Computed values

orthorhombic MgSiN2, biaxial ε_∥ = +0.8%, (001) plane by DFT-HSE06 → calculated E_g^dir 5.872 eV [observed: MgSiN2 (Pna21): smallest direct gap 6.35 eV (film, optical transmittance)]
BaZnOS (P63mc) by evGW0@r²SCAN → calculated E_g^dir 4.102 eV
ScSH (P-6m2, hexagonal) by MN15 → calculated E_g^dir 3.387 eV
vacancy-ordered double perovskite Cs2ZrBr6 (Fm-3m, cubic), at the lattice parameters of Rb2ZrBr6 by DFT-PBEsol → calculated E_g^dir 2.685 eV [observed: Cs2ZrBr6 (Fm-3m): optical gap 3.76 eV (nanostructure, UV-visible absorption onset)]
LaAlCl6 (Fm-3m, cubic) by DD-RSH-CAM (remark: doubtful: the k-points may have missed a band edge, or a crossing of bands) → calculated E_g^dir 7.569 eV
Rb2PdSe2 (Immm, orthorhombic), at the lattice parameters of Cs2PdSe2 by Hartree-Fock → calculated E_g^dir 7.799 eV
Si7C (Pmm2), -2.4% uniaxial strain along [010] by DFT-HSE06 → calculated E_g^dir 0.341 eV, E(ε) − E(0) 7.260 meV per atom, σ_uniaxial (tensile > 0) -5.652 GPa
ICl (Cmcm, orthorhombic) by HSE06+D3 → calculated E_g^dir 2.863 eV
VBiO5 (C2/c, monoclinic), at the lattice parameters of VSbO5 by HISS → calculated E_g^dir 3.607 eV
MgSc2SnO6 (R3, rhombohedral) by GW (G₀W₀@HSE06) → calculated E_g^dir 6.444 eV
InAl3P2As2 (P3m1, trigonal) by PBE0 → calculated E_g^dir 3.097 eV
Ca2PN3 (Cmc2_1, orthorhombic) by GW (G₀W₀@r²SCAN) → calculated E_g^dir 4.156 eV
wolframite InTaO4, +1% [010] uniaxial strain by HISS → calculated E_g^dir 6.420 eV
palmierite-type Sr3V2O8, biaxial ε_∥ = -3.6%, (0001) plane by DFT-HSE06 → calculated E_g^dir 5.466 eV [observed: unstrained Sr3V2O8 (rhombohedral, R-3m): optical gap 3.85 eV (fundamental absorption boundary, optical absorption)]
GaSeBr (P2_1/m, monoclinic), at the lattice parameters of GaSeCl by HSE06+D3 → calculated E_g^dir 3.192 eV
CaC2N2Se2 (C2/c, monoclinic), +3.6% strain along [010], no Poisson relaxation by r²SCAN0 → calculated E_g^dir 5.138 eV